Compound, Space group, System, Functional, Remark, Result, lab value
Tm2ReAl3, "P63/mmc, no. 194", -, r2SCAN meta-GGA, 4f moments left out, net magnetic moment 0.00 μB/atom, -
ScMgRuB6, "Pbam, no. 55", -, r2SCAN+rVV10, -, formation energy -0.59 eV/atom, -
Cu2PdO4, Imma, -, r2SCAN+U, -, formation energy -0.66 eV/atom, -
AgHg2GaTe4, "Pmn21, no. 31", -, HSE06+D3, -, calculated least direct gap 0.77 eV; calculated band gap with spin-orbit coupling 0.51 eV; density 7.23 g/cm³; energy above competing phases 9 meV/atom, -
RbZnAuTe2, "Pbcm, no. 57", -, HSE06 hybrid DFT, -, calculated band gap 2.27 eV, -
MgPd4Au3, "I4/mmm, no. 139", -, r2SCAN meta-GGA, -, phonon-limited resistivity at 300 K along the best direction in r2SCAN 4.05 μΩ cm; ratio of the highest to the lowest resistivity by direction in r2SCAN 1.06; phonon-limited resistivity at 77 K by Ziman's formula in r2SCAN 0.79 μΩ cm; rise of the phonon-limited resistivity with temperature at 300 K in r2SCAN 0.350 % per K; Drude lifetime of the electrons at 300 K 34.1 fs; plasma energy in r2SCAN 5.90 eV, -
TiNb4W2Zn, "P4mm, no. 99", -, r2SCAN meta-GGA, -, calculated band gap 0.00 eV, -
TiSiAs, "P4/nmm, no. 129", spin-orbit: if heavy, r2SCAN meta-GGA, -, "resistivity at 300 K of a square wire 8 nm wide in r2SCAN, with any correction for spin-orbit coupling 31.9 μΩ cm", -
Pt2Rh3O6, P-3m1, -, r2SCAN+D4, -, shear modulus 51 GPa; Young's modulus 134 GPa, -
marcasite-type OsSb2, -, (101) facet, r2SCAN meta-GGA, -, surface energy 1.24 J/m2, -
TbReCo, "Imma, no. 74", -, r2SCAN meta-GGA, -, "mean linear thermal expansion at 300 K in the full quasi-harmonic approximation by r2SCAN 8.5 10⁻⁶/K; share of the positive part of the expansion at 300 K that modes with a negative Grüneisen parameter cancel, by r2SCAN 0.00 %; thermal stress on silicon for each kelvin (from the expansion by r2SCAN) 1.18 MPa/K", -
ordered In0.8Ga0.2P, "I-4m2, no. 119", -, ensemble Monte Carlo (on r2SCAN's valleys corrected by HSE06), -, mean velocity of electrons over their first 50 nm at 100 kV/cm 4.57 10⁷ cm/s; drift velocity of electrons at 100 kV/cm 0.83 10⁷ cm/s, -
DyTa4Hg5, "Cmmm, no. 65", -, r2SCAN meta-GGA, 4f moments left out, net magnetic moment 0.00 μB/atom, -
MgInAlS4, "Imma, no. 74", -, r2SCAN meta-GGA, -, formation energy -1.19 eV/atom, -
Bi2TeS2, "R-3m, no. 166", -, r2SCAN+rVV10, -, formation energy -0.31 eV/atom, -
Ge2N3H, "P63/m, no. 176", -, r2SCAN meta-GGA, -, net magnetic moment 0.00 μB/atom, -
Sr2AgSc2Ge2VO12, "C2/c, no. 15", -, r2SCAN meta-GGA, -, shear modulus 44 GPa; Young's modulus 116 GPa, -
Sc12Ti5N18, "P-1, no. 2", (-223) facet, r2SCAN meta-GGA, -, work function 2.81 eV, -
HgZnGeTe4, I-4, "temperature: 600, bands: hse06, carriers: electrons, doping: 19", "AMSET without the carriers' screening of phonons (r2SCAN's bands fitted to HSE06's, with spin-orbit coupling)", -, mobility of electrons at 600 K by AMSET 17 cm²/(V s); mobility of electrons at 600 K by AMSET along the second-best axis 21 cm²/(V s); share of polar phonons in the pure crystal's scattering of electrons at 600 K 95 %; rate at which polar phonons scatter electrons in the pure crystal at 600 K 136.1 per ps; mobility with 10¹⁹ electrons per cm³ at 600 K by AMSET 15 cm²/(V s); conductivity with 10¹⁹ electrons per cm³ at 600 K by AMSET 25 S/cm, -
C5H8ON2F4, "C2/c, no. 15", (001) facet, r2SCAN+rVV10, -, surface energy 0.16 J/m2, -
Mn3SbTe2, Cm, -, r2SCAN meta-GGA, the magnetic order is undecided, largest atomic moment 4.35 μB; magnetisation 0.00 T; size of the spin polarisation at Fermi level 0.00 %; lead of parallel spins over the best other order -4 meV per magnetic atom, -
Be2SiC2, "P42/nmc, no. 137", -, r2SCAN meta-GGA, -, net magnetic moment 0.00 μB/atom, -
Ba3LaTi4O12, "Im-3m, no. 229", "double counting: following, bands: r2scan, kelvin: 600, wavelength: 5000", r2SCAN+DMFT at 600 K with no U on the anions, -, "paramagnet's gap in DMFT's optics 0.0 eV; reflectance at 5000 nm by DMFT 91 %; absorption coefficient at 5000 nm by DMFT 21.4 per μm; weight of the conductivity under 0.5 eV by DMFT, as a share of the bands' 83 %; solar absorptance of a flat surface by DMFT 82 %; daylight transmittance of a metal's 10 nm film by DMFT 93 %", -
CuGaGe2P4, "I-42m, no. 121", -, HSE06 hybrid DFT, -, calculated band gap 0.71 eV, -
ordered Ga0.2Al0.8, "R-3m, no. 166", -, r2SCAN meta-GGA, -, "spin polarisation of the current, negative for the minority spin 0.00 %; lowest plasma frequency of any direction 10.47 eV; highest plasma frequency of any direction 10.70 eV; resistivity times mean free path 6.3 10⁻¹⁶ Ω m²; resistivity times mean free path, along the best axis 6.1 10⁻¹⁶ Ω m²; resistivity times mean free path, along the worst axis 6.8 10⁻¹⁶ Ω m²", -
K, "P63/mmc, no. 194", -, r2SCAN meta-GGA, -, volume 76.8 Å³/atom, "K (Im-3m): volume = 71.77 Å³/atom (66 K, diffraction)"
AgAl2SbTe2, "I-4m2, no. 119", -, r2SCAN with spin-orbit coupling, -, spin splitting at the valence edge in r2SCAN 0.000 meV; linear coefficient of the valence edge's spin splitting in r2SCAN 0.10 eV Å; share of Rashba's pattern in the valence edge's spins in r2SCAN 0.00 %; spin splitting at the conduction edge in r2SCAN 0.000 meV; linear coefficient of the conduction edge's spin splitting in r2SCAN 0.07 eV Å, -
TiNbCu, "P4/nmm, no. 129", -, r2SCAN meta-GGA, -, volume 15.4 Å³/atom, -
Ca3V2O8, "C2/m, no. 12", -, HSE06 hybrid DFT, -, calculated least direct gap 5.30 eV, "Ca3V2O8 (R3c): optical gap = 3.55 eV (powder, UV-vis diffuse reflectance onset)"
MoReAl2Si2, P4mm, spin-orbit: if heavy, "the bands' velocities (r2SCAN, with PBEsol's spin-orbit correction)", -, plasma energy in r2SCAN 2.34 eV, -
Ga4SnTe9, P4, -, r2SCAN+rVV10, -, bulk modulus 24 GPa, -
ThB12, "Fm-3m, no. 225", -, anisotropic Eliashberg theory in r2SCAN, -, superconducting temperature by anisotropic Eliashberg theory in r2SCAN 0.0 K, -